DFT results

* (001)-oriented scheelite-type calcium molybdate surface (I4₁/a): band alignment in G0W0 (on r2SCAN's bands) G₀W₀ ionisation potential (IP) 8.86 eV, G0W0 electron affinity 3.19 eV, conduction-band margin for H₂ generation at pH 7 from one-shot GW 0.84 eV, G0W0 driving force for oxygen evolution at pH 7 3.60 eV, limiting driving force for water splitting at pH 7 on the most stable surface (G0W0) 0.84 eV
* (001)-oriented monoclinic SmCrO₄Br surface (C2/m): band alignment in G0W0 (on r2SCAN's bands) (remark: 4f levels left out) G₀W₀ ionisation potential (IP) 8.04 eV
* GaTiTaO6 (P42nm), (110) surface: band alignment in G0W0 (on r2SCAN's bands) G₀W₀ ionisation potential (IP) 8.64 eV, G0W0 electron affinity of the most stable surface 4.89 eV
* CaPb2O2Br2 (C2/m), (010) surface, atoms: as cut: band alignment in G0W0 (on r2SCAN's bands) G₀W₀ ionisation potential (IP) 8.18 eV, G0W0 electron affinity 4.28 eV
* (100)-oriented cubic PTO surface (Pm-3m): band alignment in G0W0 (on r2SCAN's bands) (remark: about 0.8 eV more on a face of like energy; the crystal distorts in a learned potential) G₀W₀ ionisation potential (IP) 6.12 eV, G0W0 electron affinity 3.16 eV, G₀W₀ hole barrier Φ_h from Si at the lowest-energy surface 0.18 eV [experimental value: PbTiO3 (P4mm): ionisation energy = 6.9 eV (valence band maximum relative to vacuum)]
* monoclinic KAlF₄ (potassium aluminum tetrafluoride) (P2₁/m), (100) surface, atoms: as cut: band alignment in G0W0 (on r2SCAN's bands) G₀W₀ ionisation potential (IP) 8.32 eV, G0W0 electron affinity -4.10 eV
* tetragonal ZrGeO₄ (zirconium germanate) (I4₁/a), (001) surface: G0W0@r2SCAN, with the vacuum from r2SCAN G₀W₀ ionisation potential (IP) 9.15 eV, G0W0 electron affinity 2.85 eV
* (101)-oriented orthorhombic ScAsTe surface (Pnma): band alignment in G0W0 (on r2SCAN's bands) G₀W₀ ionisation potential (IP) 4.76 eV, G0W0 electron affinity of the most stable surface 4.15 eV
* BaLu2Te4 (Pnma), (100) surface: band alignment in G0W0 (on r2SCAN's bands) G₀W₀ ionisation potential (IP) 4.94 eV, G0W0 electron affinity of the most stable surface 3.14 eV
* Sn2SiSe6 (Ibam), (011) surface: band alignment in G0W0 (on r2SCAN's bands) (remark: the crystal distorts in a learned potential) G₀W₀ ionisation potential (IP) 6.94 eV, G0W0 electron affinity 4.66 eV, G0W0 valence band offset (hole barrier) from rutile TiO₂ -1.24 eV, G0W0 quasiparticle barrier height min(Φ_e, Φ_h) from TiO₂ (rutile) -1.24 eV, electron barrier height Φ_e from rutile-phase TiO₂ for the most stable surface in G0W0 0.13 eV
* (100)-oriented monoclinic NaGeNbO₅ surface (P2₁/c): band alignment in G0W0 (on r2SCAN's bands) (remark: about 1.5 eV less on a face of like energy) G₀W₀ ionisation potential (IP) 10.78 eV, G0W0 electron affinity of the most stable surface 5.20 eV
* (110)-oriented monoclinic In₂Ti₂O₇ surface (C2/m): band alignment in G0W0 (on r2SCAN's bands) (remark: about 0.6 eV less on a face of like energy) G₀W₀ ionisation potential (IP) 8.84 eV, G0W0 electron affinity 3.56 eV, G0W0 driving force for oxygen evolution at pH 7 3.59 eV
* monoclinic K₂WO₄ (dipotassium tungstate) (C2/m), (20-1) surface, atoms: as cut, against: water: band alignment in G0W0 (on r2SCAN's bands) G₀W₀ ionisation potential (IP) 6.17 eV, G0W0 electron affinity -1.20 eV, conduction-band margin for H₂ generation at pH 7 from one-shot GW 5.23 eV, G0W0 driving force for oxygen evolution at pH 7 0.91 eV, G0W0 limiting driving force for water splitting at pH 7 0.91 eV
* Be2TeSe (I-42d), (110) surface: band alignment in G0W0 (on r2SCAN's bands) G₀W₀ ionisation potential (IP) 6.77 eV, G0W0 electron affinity 3.19 eV
* (110)-oriented cubic BaSr₃Ti₄O₁₂ surface (Im-3m): band alignment in G0W0 (on r2SCAN's bands) (remark: about 0.4 eV less on a face of like energy; a learned potential puts a cut that couldn't be used 0.15 J/m² lower) G₀W₀ ionisation potential (IP) 7.19 eV, G0W0 electron affinity of the most stable surface 3.57 eV
* HgCd4S5 (R3m), (11-20) surface: band alignment in G0W0 (on r2SCAN's bands) G₀W₀ ionisation potential (IP) 6.88 eV, G0W0 electron affinity of the most stable surface 5.22 eV
* (010)-oriented orthorhombic BTO surface: band alignment in G0W0 (on r2SCAN's bands) G₀W₀ ionisation potential (IP) 7.06 eV, G0W0 electron affinity 3.17 eV [experimental value: BaTiO3 (phase not stated): electron affinity = 3.82 eV (conduction band minimum relative to vacuum)]
* (100)-oriented orthorhombic PbZrO₄ surface (Cmmm): band alignment in G0W0 (on r2SCAN's bands) G₀W₀ ionisation potential (IP) 8.53 eV, G0W0 electron affinity of the most stable surface 5.90 eV
* rhombohedral CaSnO₃ (calcium tin oxide) (R-3), (0001) surface: G0W0@r2SCAN, with the vacuum from r2SCAN G₀W₀ ionisation potential (IP) 5.82 eV, G0W0 electron affinity 0.35 eV [experimental value: CaSnO3 (Pnma): ionisation energy = 8.207 eV (film, 17 nm, in situ UPS)]
* (0001)-oriented trigonal Cs₃ScV₂O₈ surface (P-3m1), atoms: as cut: band alignment in G0W0 (on r2SCAN's bands) G₀W₀ ionisation potential (IP) 5.83 eV, G0W0 electron affinity 0.30 eV
* (010)-oriented orthorhombic CsLuCdTe₃ surface (Cmcm): band alignment in G0W0 (on r2SCAN's bands) G₀W₀ ionisation potential (IP) 3.61 eV, G0W0 electron affinity of the most stable surface 0.79 eV
* (0001)-oriented trigonal Ba₅Nb₄O₁₅ surface (P-3m1): G0W0@r2SCAN, with the vacuum from r2SCAN G₀W₀ ionisation potential (IP) 6.13 eV, G0W0 electron affinity 1.62 eV
* (110)-oriented orthorhombic Mg₂ZnSeS₂ surface (Cmc2₁), against: ZnSe: band alignment in G0W0 (on r2SCAN's bands) G₀W₀ ionisation potential (IP) 7.82 eV, G0W0 electron affinity 3.20 eV, G₀W₀ CBO vs. ZnSe 0.85 eV, G0W0 hole injection barrier from ZnSe 0.96 eV, minimum carrier injection barrier from ZnSe in G0W0 0.85 eV
* (001)-oriented tetragonal Ba₃Er₂O₅Cl₂ surface (I4/mmm): G0W0@r2SCAN, with the vacuum from r2SCAN (remark: 4f levels left out) G₀W₀ ionisation potential (IP) 6.99 eV, G0W0 electron affinity 1.10 eV